Calculated properties

[DFT (PBE)] WGeSi (No. 123), (110)-oriented surface, 6.9 Å film (remark: doubtful: it includes the strain energy of another functional's geometry): surface energy = 1.94 J/m2
[PET-OMat-S (machine-learned potential)] gamma-TiAl (No. 123), neutral antisite titanium on the aluminum sublattice (TiAl), 32-atom cell, Ti-rich: ΔE_f = -0.03 eV
[vdW-DF-cx] BiSb5Te9 (No. 8), ultrathin sheet, 1 layer: CBM depth below vacuum = 4.31 eV
[HSEsol] BiSb3Se2Te4, ultrathin sheet: computed max. energy gap near E_F = 0.987 eV, computed ε(lowest unoccupied) − ε(highest occupied) = 0.987 eV
[HSE06@PBE] Sr2MgB2S6 (C2/m), (100) surface, 4.8 Å film: IP = 5.02 eV
[r2SCAN meta-GGA] ordered PtS0.4Se1.6 (No. 1), neutral antisite platinum on the selenium sublattice (PtSe) (site 8 of 8), 30-atom cell, from the pure elements (remark: doubtful: it includes the strain energy of another functional's geometry): ΔE_f = 1.32 eV
[DFT-LDA] Li3Sb (No. 221), (111)-oriented surface, 4.7 Å film: IP = 4.35 eV; vs observed: Li3Sb (α, Na3As type, P63/mmc): ionisation energy 3.9 eV (photoemissive threshold)
[r2SCAN meta-GGA] B2 CoTi, (110)-oriented surface, 6.3 Å film (remark: doubtful): WF = 4.22 eV
[DFT (PBEsol)] YFe4Al8 (No. 139), neutral missing aluminum atom (VAl) (14-fold site), 26-atom cell: mean outward displacement of first-shell atoms from the defect site = -0.010 angstrom, displacement d_max of the most displaced host atom = 0.198 angstrom
[DFT-LDA] Sr2TiSnO6 (No. 87), (100)-oriented surface, 8.3 Å film: CBM depth below vacuum = 4.10 eV
[DFT-LDA] fcc Co: average DOS within approximately ±0.2 eV of the Fermi level = 1.205 states/eV per atom, Fermi-surface average of v_F = 3.616 10⁵ m/s, spin polarisation of the electronic states near the Fermi level = -73.92 %, largest local magnetic moment (spin contribution) = 1.682 μ_B; vs observed: Co (cubic close-packed (fcc), nanocrystalline, Fm-3m): ordered moment 1.8 μB (film, 21.6 nm, for Co, 300 K, SQUID magnetometry)
[DFT (PBE)] BiRuO3 (No. 161), (11-20)-oriented surface, 5.8 Å film: surface energy = 0.67 J/m2